rhombohedral ordered Mg₀.₂₅Hg₀.₇₅S₀.₇₅Se₀.₂₅ (R3m), (112̄0) facet, 6.3 Å thick by DFT-HSE06 → VBM depth below vacuum 6.11 eV
rhombohedral Zr₃O (R3̄c), (101̄0) facet, 4.8 Å thick by DFT-PBEsol → vacuum work function 3.23 eV
rhombohedral SrTi₄O₈ (R3̄m), yttrium substitutional on strontium (Y_Sr), substituted fraction x = 1/4 by DFT-HSE06 → DOS within ~0.4 eV of EF 0.220 states/eV per atom
Rb2MnHgCl6 (R-3) by DFT-PBEsol (remark: not the ground state; without LO-TO splitting) → maximum zone-center phonon frequency (no LO-TO splitting) 262 1/cm
monoclinic AgAuCl₄ (C2/c), atomically thin sheet, thickness 1 layer by optB88-vdW (remark: doubtful) → directionally averaged hole effective mass (harmonic mean) 2.683 mₑ
monoclinic ordered Ga₀.₂₅Al₀.₇₅P₀.₅Sb₀.₅ (Cm), selenium substitutional on phosphorus (Se_P) (next to 2 Al and 2 Ga), substituted fraction x = 1/12 by DFT-r2SCAN → cell parameter a 13.57 angstrom, lattice constant b 4.164 angstrom, cell length c 7.114 angstrom, average distance from the impurity site to the 4 nearest atoms 2.577 angstrom, relative change in volume per atom 0.882 %
hexagonal Ca₃STe₂ (P6₃/mmc), (101̄0) facet, 7.3 Å thick by PET-OMat-S (machine-learned potential) (remark: doubtful: the cells may differ in a second way, such as a distortion that only some of them made, so their differences needn't come from the stated change) → surface energy 0.69 J/m^2
Sn5Ge2Si5 (Pm), Bi substituting for Sn (next to 1 Ge and 3 Sn), 1 in 10 by PET-OMat-S (machine-learned potential) → substitution energy E_sub 0.56 eV
Cu2Al2Se3Te (C2), Bi substituting for Se (site 2 of 2), 1 in 12 by DFT-HSE06 → computed largest energy gap near the Fermi level 1.257 eV, computed energy gap between occupied and unoccupied states 0.000 eV
tetragonal Cu₉Zn₂Ge (P4/mmm), neutral germanium-on-copper antisite defect (Ge_Cu) (site 3 of 4), 48 atoms per supercell, pure elements as reference by DFT-r2SCAN → ΔEf 0.52 eV
rhombohedral Ta₂W₂O₁₁ (R3̄m), atomically thin sheet, 2L by TM → conduction band minimum below the vacuum level 5.83 eV
monoclinic Cd₅HgS₃Te₂Se (Cm) by DFT-r2SCAN → CBM effective mass 0.10 mₑ
cubic LiI by DFT-HSE06 → computed E_gap 5.32 eV [measured: optical gap = 5.94 eV (lowest exciton peak)]
K3Ta2PbO9 (P-3m1), Y substituting for K (site 1 of 2), 1 in 6 by DFT-PBEsol → DOS within ~0.4 eV of EF 0.000 states/eV per atom
orthorhombic Hf₃AlC (Cmcm), sulfur substitutional on carbon (S_C), substituted fraction x = 1/6 by DFT-PBEsol → DOS within ~0.4 eV of EF 0.569 states/eV per atom
Hf3TiTa4Cr4 (P2/m) by SevenNet-0 (machine-learned potential) → cell volume per atom 16.9 Å^3/atom
PdCu5 (Cmmm) by DFT-r2SCAN → cell parameter a 3.689 angstrom, lattice constant b 10.71 angstrom, cell length c 3.664 angstrom
Hf3Zr3Co4Si6 (Amm2) by DFT (LDA) → DOS within ~0.4 eV of EF 0.754 states/eV per atom
D03 Fe₃Ga by DFT-r2SCAN → spin polarisation of the electronic states near the Fermi level -55.61 %, largest on-site spin moment 2.719 μ_B [measured: ordered moment = 2.5 μB (for Fe)]
Ag3Rh3Co6Al4 (Cm) by DFT-PBEsol → cell volume per atom 13.0 Å^3/atom
GdRuO4 (P21/c) by DFT-PBEsol (remark: not the ground state) → cell volume per atom 12.0 Å^3/atom
trigonal ordered Hg₀.₂₅Zn₀.₇₅Se₀.₅Te₀.₅ (P3m1), bismuth substitutional on selenium (Bi_Se) (next to 4 Zn), substituted fraction x = 1/8 by r²SCAN+rVV10 (remark: doubtful: the moment doesn't fit the electron count, so bands are partly filled on this k-mesh) → net spin magnetic moment per cell 0.556 μ_B, largest on-site spin moment 0.082 μ_B
orthorhombic Ti₃FeN (Cmcm) by DFT (LDA) (remark: doubtful: it includes the strain energy of another functional's geometry) → ΔHf -1.10 eV/atom
tetragonal CaRh₂Al₂ (P4/nmm) by vdW-DF2 → DOS within ~0.4 eV of EF 0.382 states/eV per atom
LaRuIn4 (Pmma), (001) surface, 14.8 Å film by DFT-HSE06 (remark: doubtful: it includes the strain energy of another functional's geometry) → surface energy 1.01 J/m^2
monoclinic K₃SiTe₃ (C2/m) by WC → computed largest energy gap near the Fermi level 1.771 eV, computed energy gap between occupied and unoccupied states 1.771 eV
orthorhombic ordered MgGa₂Sn₀.₅Ge₀.₅N₄ (Amm2) by PBEsol+D3 → CBM effective mass 0.15 mₑ
Co2Al3 (I4/mmm), Zn substituting for Co, 1 in 10 by DFT-HSE06 → DOS within ~0.4 eV of EF 0.108 states/eV per atom, spin polarisation of the electronic states near the Fermi level 57.02 %, net spin magnetic moment per cell 8.004 μ_B, largest on-site spin moment 1.350 μ_B
orthorhombic Cu₂SiSeTe₂ (Cmc2₁), (100) facet, 12.2 Å thick by DFT-r2SCAN → conduction band minimum below the vacuum level 3.96 eV
AsO₂, atomically thin sheet by HSEsol → VBM depth below vacuum 9.94 eV
MoCr2 (P63/mmc), neutral Cr vacancy (12-fold site), 36-atom cell, Cr-rich by r²SCAN+rVV10 → ΔEf 1.81 eV
Zr3VS8 (R-3m) by rVV10 → bulk modulus 38 GPa